crystal & symmetry & theory & result & measured \\
\hline
Ba3NiSb2O9 & No. 186 & PBE0 & lattice constant a 5.794 angstrom; unit-cell edge length c 14.302 angstrom & a = 5.837, c = 14.392 Å (diffraction) \\
Tl3AsSe3 & R3m & AM05 & lattice constant a 9.945 angstrom; unit-cell edge length c 7.117 angstrom & a = 9.87, c = 7.094 Å (single crystal) \\
TiOBr & No. 59 & optB86b-vdW & lattice constant a 3.360 angstrom; lattice constant b 4.020 angstrom; unit-cell edge length c 7.947 angstrom & a = 3.487, b = 3.787, c = 8.529 Å (diffraction, on the paper's own axes) \\
Cr3B4 & Immm & BLYP & lattice constant a 2.955 angstrom; lattice constant b 2.977 angstrom; unit-cell edge length c 13.101 angstrom & a = 2.949, b = 2.992 Å (powder, X-ray diffraction, on the paper's own axes) \\
Pt2Al3 & P-3m1 & revTPSS & lattice constant a 4.207 angstrom; unit-cell edge length c 5.181 angstrom & a = 4.209 Å (hexagonal) \\
C15 ZrFe2 & Fd-3m & r2SCANh & lattice constant a 7.181 angstrom & a = 7.04 Å (MgCu2 type (C15)) \\
eitelite Na2Mg(CO3)2 & - & DFT-HSE06 & lattice constant a 4.933 angstrom; unit-cell edge length c 16.475 angstrom & a = 4.939, c = 16.382 Å (single crystal, synchrotron single-crystal XRD) \\
AgAsSe2 & No. 166 & HSEsol & lattice constant a 3.848 angstrom; unit-cell edge length c 19.339 angstrom & a = 3.915, c = 20.376 Å (diffraction) \\
Magnéli phase V4O7 & - & DFT-PBEsol & lattice constant a 5.483 angstrom; lattice constant b 6.726 angstrom; unit-cell edge length c 6.977 angstrom; unit-cell parameter α 64.32 deg; crystallographic angle β 70.53 deg; γ 75.02 deg & a = 5.504 Å (four-circle X-ray diffraction, on the paper's own axes) \\
Rh2VSn & I4/mmm & r2SCAN0 & lattice constant a 4.185 angstrom; unit-cell edge length c 6.885 angstrom & a = 4.062, c = 7.291 Å (diffraction) \\
Bi4GeTe7 & P-3m1 & DFT-PBEsol & lattice constant a 4.341 angstrom; unit-cell edge length c 23.679 angstrom & a = 4.351 Å (trigonal) \\
YNiC2 & No. 38 & HSE06+D3 & lattice constant a 3.516 angstrom; lattice constant b 4.441 angstrom; unit-cell edge length c 5.945 angstrom & a = 3.572, b = 4.507, c = 6.032 Å (single crystal, 320 K, single-crystal X-ray diffraction, on the paper's own axes) \\
PtTe & R-3m & DFT-r2SCAN & lattice constant a 3.979 angstrom; unit-cell edge length c 20.671 angstrom & a = 3.953, c = 19.794 Å (single crystal, 200 K, single-crystal X-ray diffraction) \\
Th7Rh3 & No. 186 & DFT-HSE06 & lattice constant a 9.988 angstrom; unit-cell edge length c 6.303 angstrom & a = 10.028, c = 6.293 Å (diffraction) \\
AuCl3 & No. 14 & revPBE+D3 & lattice constant a 6.430 angstrom; lattice constant b 10.986 angstrom; unit-cell edge length c 6.343 angstrom; crystallographic angle β 112.24 deg & a = 6.57, b = 11.04, c = 6.44 Å (X-ray cell quoted from Acta Cryst. 11, on the paper's own axes) \\
α-MnSO4 & - & r2SCAN0 & lattice constant a 5.255 angstrom; lattice constant b 8.044 angstrom; unit-cell edge length c 6.790 angstrom & a = 5.267, b = 8.046, c = 6.848 Å (diffraction, on the paper's own axes) \\
K3GdF6 & No. 14 & rev-vdW-DF2 & lattice constant a 6.347 angstrom; lattice constant b 6.624 angstrom; unit-cell edge length c 10.928 angstrom; crystallographic angle β 124.19 deg & a = 6.376, b = 6.592 Å (single crystal, single-crystal X-ray diffraction, on the paper's own axes) \\
orthorhombic EuF3 & - & BEEF-vdW & lattice constant a 6.468 angstrom; lattice constant b 7.138 angstrom; unit-cell edge length c 5.002 angstrom & a = 6.623, b = 7.018, c = 4.396 Å (293 K, X-ray diffraction, on the paper's own axes) \\
ErAu2 & No. 139 & rVV10 & lattice constant a 3.743 angstrom; unit-cell edge length c 9.104 angstrom & a = 3.665, c = 8.932 Å (CaC2 type) \\
cubic Laves phase NdPt2 & - & LAK & lattice constant a 7.865 angstrom & a = 7.694 Å (C15 Cu2Mg type) \\
KGaSnSe4 & No. 23 & B3LYP & lattice constant a 6.593 angstrom; lattice constant b 8.804 angstrom; unit-cell edge length c 8.630 angstrom & - \\
Bi4Si3O12 & I-43d & DFT-PBEsol & lattice constant a 10.281 angstrom & a = 10.294 Å (eulytite) \\
Mn3Ta2O8 & I41/a & HSEsol & lattice constant a 11.165 angstrom; unit-cell edge length c 9.743 angstrom & a = 11.213, c = 9.772 Å (tetragonal anion-deficient fluorite-related, single crystal, 100 K, single-crystal XRD) \\
Ba2YInSe5 & Cmc21 & DFT-PBE & lattice constant a 4.301 angstrom; lattice constant b 19.141 angstrom; unit-cell edge length c 13.449 angstrom & a = 4.252, b = 18.74, c = 13.271 Å (153 K, diffraction, on the paper's own axes) \\